Simulation summary

With revTPSS, we obtain for orthorhombic Cd2Be2S3Se (Amm2) (under 10 GPa) a mean atomic volume of 18.0 A^3/atom.
Calculations on trigonal MgZnS2 (P3m1) (under uniaxial strain of +1% in the [1-100] direction) with DFT (PBEsol) yield a lowest zone-centre optic mode frequency (negative when imaginary) of 73.43 cm-1, a mean phonon thermal conductivity κph at a temperature of 300 K of 14.85 W/mK, a phonon thermal conductivity perpendicular to the c-axis at 300 K of 16.14 W/mK, a κph ∥ c at 300 K of 12.28 W/mK and an isotopically pure lattice thermal conductivity κ_pure at 300 K, averaged over x, y and z of 15.44 W/mK.
Calculations on monoclinic Cs4AuCuAs2 (C2/m) with AK13 yield a ⟨ε∞⟩ of 5.321 and a direction-averaged n(0) of 2.307.
Calculations on hexagonal V4C2AsSe (P-6m2) (fixed Ti4C2AsSe cell) with HSE12s+SOC yield a calculated electronic band gap of 0.00 eV.
Calculations on hexagonal TaNiGe (P6_3mc) with PET-OMat-S (machine-learned potential) yield a lowest zone-centre optic mode frequency (negative when imaginary) of 117.7 cm-1.
With BEEF-vdW, we obtain for rhombohedral RbInO2 (R-3m) a mean atomic volume of 16.4 A^3/atom.
Calculations on tetragonal HfNb2Mn3 (P4/mmm) with DFT (PBEsol) yield a bulk modulus B of 214 GPa.
With HLE16, we obtain for tetragonal Li2TlPO4 (I-42m) an electron effective mass of 0.87 m_e.
Experimentally, Si0.5Ge0.5 (alloy, amorphous) has an optical gap of 1.43 eV (film, hydrogenated a-Si,Ge:H, about 50 at.% Ge, magnetron sputtered, Tauc plot). With HSE06 hybrid DFT, we obtain for SiGe (Imm2) (-0.8% biaxial strain in the (001) plane) a calculated electronic band gap of 0.54 eV.
Calculations on monoclinic Ag2CdGeSeTe3 (Cm) with r2SCAN meta-GGA (remark: without LO-TO splitting) yield an ω_max(Γ) of 239 cm-1.
Calculations on Gd2Si2O7 (C2/m) (-0.75% biaxial strain in the (100) plane) with rigid-ion Morse (force field) (remark: without LO-TO splitting) yield an ω_max(Γ) of 979 cm-1.
Calculations on half-Heusler HfPtGe (F-43m) (at 5 GPa) with r2SCAN meta-GGA yield a unit-cell parameter a of 6.070 Å, a mass per unit volume of 13.25 g cm⁻³, a nearest-neighbor distance averaged over all atoms of 2.628 Å, a distance from germanium to the closest atom in its first coordination shell of 2.628 Å, a longest Ge–X distance (X = first-shell neighbor) of 2.628 Å and a change in cell volume of -2.773 %.
Experiment gives Li2GeF6 (P321) a volume of 10.48 Å³/atom (diffraction). Calculations on trigonal Li2GeF6 (lithium hexafluorogermanate) (P-31m) with vdW-DF2 yield a mean atomic volume of 10.3 A^3/atom.
Calculations on cubic Zr6PtAg (Pm-3) with DFT-LDA yield a DOS near EF (about ±0.2 eV) of 1.187 states/eV per atom.
With DFT (PBEsol), we obtain for orthorhombic Ca3PdAs4 (Immm) (fixed Sr3PdAs4 cell) a lowest zone-centre optic mode frequency (negative when imaginary) of 34.62 cm-1.
Calculations on KCuSe (Cmcm) with DFT (PBEsol) yield a static dielectric constant ε0 of 6.1.
Calculations on tetragonal ScZrTi2Sb2 (I4mm) with DFT (PBEsol) yield a formation energy per atom of -0.73 eV/atom.
With DFT (PBEsol), we obtain for Al3BN2As2 (Cm) a lowest zone-centre optic mode frequency (negative when imaginary) of 87.26 cm-1.
Calculations on Fr2Au6Se3S (Cm) with r2SCAN meta-GGA (remark: doubtful) yield an electron effective mass of 0.35 m_e.
With r2SCAN meta-GGA, we obtain for TiZrZn2 (Fm-3m) (on the lattice of HfZrZn2) (remark: doubtful) a ρ(300 K) of 35.1 μΩ·cm.
Calculations on tetragonal Cs2SCl4Br2 (I4/mmm) with DFT (PBEsol) yield a bulk modulus B of 12 GPa.
Calculations on trigonal SrZnCdF6 (P312) ((0001)-plane biaxial strain: -1%) with CHGNet 0.3.0 (machine-learned potential) yield a mean atomic volume of 16.0 A^3/atom.
Calculations on trigonal BaBeSbH (P3m1) with r2SCAN+D4 yield a calculated electronic band gap of 1.65 eV.
With DFT (PBEsol), we obtain for hexagonal CaScB4 (P6/mmm) an in-plane ρλ product of 13.26 10⁻¹⁶ Ω m², an out-of-plane (c-axis) ρλ product of 96.21 10⁻¹⁶ Ω m², a Poisson's ratio νH in the Hill approximation of 0.138, an isotropic aggregate VP of 10.51 km/s, a transverse wave speed cT in a polycrystalline solid of 6.813 km/s and a θD from the mean sound velocity of 1006 K.
Calculations on BaAu2Sn2 (I4/mmm) with PET-OMAD-S (machine-learned potential) yield a VRH shear modulus G of 24.17 GPa, a Young's modulus (Voigt–Reuss–Hill average) of 64.31 GPa, a stiffness matrix element C11 of 91.88 GPa, a stiffness matrix element C12 of 41.22 GPa, a stiffness matrix element C13 of 52.22 GPa and a stiffness matrix element C33 of 94.26 GPa.
Calculations on Mg2SbAsO6 (Cmcm) with r2SCAN+D4 yield a static dielectric constant ε0 of 14.8.
With HSE06 hybrid DFT, we obtain for tetragonal MnRh2Sn (I4/mmm) a calculated electronic band gap of 0.00 eV.
Calculations on tetragonal Cu2CdGeTe4 (I-42m) with r2SCAN meta-GGA yield a VRH shear modulus G of 22.58 GPa, a Young's modulus (Voigt–Reuss–Hill average) of 59.11 GPa, a stiffness matrix element C11 of 71.26 GPa, a stiffness matrix element C12 of 42.12 GPa and a stiffness matrix element C13 of 42.19 GPa.
With DFT (PBEsol), we obtain for cubic LiYPdSn (F-43m) a bulk modulus B of 92 GPa.
With r2SCAN meta-GGA, we obtain for Cu6SnWSe4S4 (Imm2) a mean atomic volume of 21.1 A^3/atom.
With DFT (PBEsol), we obtain for tetragonal Cu3AlS4 (I-42m) a formation energy per atom of -0.54 eV/atom.
Calculations on CsPbIrH6 (P3m1) with DFT-LDA yield a VRH shear modulus G of 13.06 GPa, a Young's modulus (Voigt–Reuss–Hill average) of 33.34 GPa, a stiffness matrix element C11 of 55.15 GPa, a stiffness matrix element C12 of 21.33 GPa and a stiffness matrix element C13 of 12.15 GPa.